DFT results

| formula | space group | case | theory | remark | result | lab value |
|---|---|---|---|---|---|---|
| double perovskite cesium sodium lanthanum chloride | - | - | HSE06 hybrid DFT | - | formation energy -2.32 eV per atom | formation enthalpy = -2391 kJ/mol (ideal cryolite (elpasolite), cubic, single crystal, 298 K, solution calorimetry with thermochemical cycle) |
| CoFe2O4 | Imma | transition: Curie | r²SCAN+U fit to orders, Monte Carlo | - | Curie temperature T_C by total-energy mapping 715 K | CoFe2O4 (spinel, Fd-3m): Curie temperature = 510 °C (ceramic, sintered 1450 C 120 min, 85% dense) |
| La₂YCu₃O₈ (lanthanum yttrium copper oxide) | P4/mmm, #123 | - | r2SCAN meta-GGA | - | calculated E_g 0.16 eV | - |
| CoIrP (cobalt iridium phosphide) | Pnma, #62 | - | r2SCAN meta-GGA | - | cell volume per atom 12.9 Å³/atom | - |
| EuB₂ (europium boride) | P6/mmm, #191 | - | r2SCAN meta-GGA | - | cell volume per atom 12.8 Å³/atom | - |
| Li3B13N14 | P21 | - | r²SCANh | - | cell volume per atom 9.6 Å³/atom | - |
| Li₂RuF₆ (lithium ruthenium fluoride) | P4₂/mnm, #136 | - | r2SCAN meta-GGA | - | total magnetic moment per atom 0.00 μB/atom | - |
| NaYBeF₆ (sodium yttrium beryllium fluoride) | P2₁/m, #11 | - | r2SCAN meta-GGA | - | crystallographic density D_x 3.53 g/cm³; atomization energy per atom 5.40 eV per atom | - |
| LuAlO3 | R-3c | - | DFT (PBE) | - | formation energy -3.20 eV per atom | - |
| KCuZnTe₂ (potassium copper zinc telluride) | I-4m2, #119 | - | r2SCAN meta-GGA | - | formation energy -0.63 eV per atom | - |
| CoSbAs | Cc, #9 | - | r2SCAN meta-GGA | - | crystallographic density D_x 8.00 g/cm³; E_compound − E_competing phases 56 meV atom⁻¹; atomization energy per atom 3.54 eV per atom; electronic density of states at the Fermi level N(E_F) 0.07 per eV per atom | - |
| SrBe₂P₂O₈ | P2₁/c, #14 | - | r2SCAN meta-GGA | - | cell volume per atom 11.6 Å³/atom | - |
| Cs2Ti(TeO3)3 | P63/m | - | r2SCAN meta-GGA | - | crystallographic density D_x 4.51 g/cm³; E_compound − E_competing phases 32 meV atom⁻¹; atomization energy per atom 4.30 eV per atom | - |
| BaCd₂P₂ (barium cadmium phosphide) | Pnma, #62 | - | r2SCAN meta-GGA | - | cell volume per atom 25.3 Å³/atom | - |
| BaSr₂UO₆ (barium strontium uranium oxide) | Pc, #7 | - | HSE06 hybrid DFT | - | calculated E_g 4.17 eV | - |
| BaFe₂S₃ (barium iron sulfide) | Cmcm, #63 | - | r²SCAN+rVV10 | - | crystallographic density D_x 4.37 g/cm³; atomization energy per atom 4.79 eV per atom | - |
| rutile titanium dioxide | P4₂/mnm, #136 | - | r²SCAN+rVV10 | - | crystallographic density D_x 4.28 g/cm³; E_compound − E_competing phases 9 meV atom⁻¹; atomization energy per atom 6.91 eV per atom | density = 4.2 g/cm³ (rutile, 293 K), cohesive energy = 6.6 eV per atom (rutile) |
| AgBe₃AlO₅ (silver beryllium aluminum oxide) | R3m, #160 | - | PET-OMAD | - | (∂P/∂T)_V at room temperature (MLIP) 4.31 MPa/K | - |
| Hf₃Zr₂BeSb₃ (hafnium zirconium beryllium antimonide) | P6₃/mcm, #193 | - | r²SCAN+rVV10 | - | crystallographic density D_x 10.20 g/cm³; atomization energy per atom 5.60 eV per atom; electronic density of states at the Fermi level N(E_F) 0.351 per eV per atom | - |
| layered perovskite Ti₃La₂K₂O₁₀ | - | - | DFT (PBE) | - | crystallographic density D_x 4.78 g/cm³; E_compound − E_competing phases -1 meV atom⁻¹; atomization energy per atom 6.39 eV per atom | - |
| Fr3Ra2SbBr4 | P-3m1 | - | r²SCAN+rVV10 | - | formation energy -1.80 eV per atom | - |
| intermetallic ThCuSn | P6₃/mmc, #194 | - | r2SCAN meta-GGA | - | cell volume per atom 23.8 Å³/atom | - |
| Fe₃VO₆ (iron vanadium oxide) | C2/m, #12 | - | r²SCAN+U | - | crystallographic density D_x 4.77 g/cm³ | - |
| Mn₄B₆O₁₃ | I-43m, #217 | double counting: following, kelvin: 600 | PBEsol+DMFT at 600 K, paramagnetic | - | DMFT band gap in the paramagnetic phase 4.8 eV; largest long-time local moment (z component, paramagnetic DMFT) 4.8 μB; largest unscreened (instantaneous) local moment along one axis within DMFT 4.86 μB | - |
| Na₆Si₂O₈ | P1, #1 | - | r2SCAN meta-GGA | - | crystallographic density D_x 2.74 g/cm³; E_compound − E_competing phases 71 meV atom⁻¹; atomization energy per atom 4.58 eV per atom | - |
| intermetallic TaNi₃ | I4/mmm, #139 | - | DFT (PBE) | - | cell volume per atom 12.4 Å³/atom | TaNi3 (Pmmn): volume = 12.22 Å³/atom (diffraction) |
| Gd₂AsI₂ | P-3m1, #164 | - | r²SCAN+rVV10 | the magnetic order is undecided | total magnetic moment per atom 0.00 μB/atom | - |
| V2RuB2 | P4/mbm | - | r2SCAN meta-GGA | - | total magnetic moment per atom 0.14 μB/atom | - |
| NbPtSi (niobium platinum silicide) | Pnma, #62 | - | r2SCAN meta-GGA | - | formation energy -0.86 eV per atom | - |
| intermetallic Ta₄W₆Al₅ | Cmmm, #65 | - | DFT (PBE) | - | total magnetic moment per atom 0.00 μB/atom | - |
| BaGe₂As₂ | P4₂mc, #105 | - | r²SCAN+rVV10 | - | crystallographic density D_x 5.43 g/cm³; E_compound − E_competing phases -18 meV atom⁻¹; atomization energy per atom 3.93 eV per atom | density = 5.37 g/cm³ (single crystal, measured density) |
| CaRhO₃ (calcium rhodium oxide) | Cmcm, #63 | - | a test of r²SCAN's magnetic order (no splitting calculated) | - | mean altermagnetic spin-splitting energy calculated with the HSE06 hybrid functional 0.000 eV | - |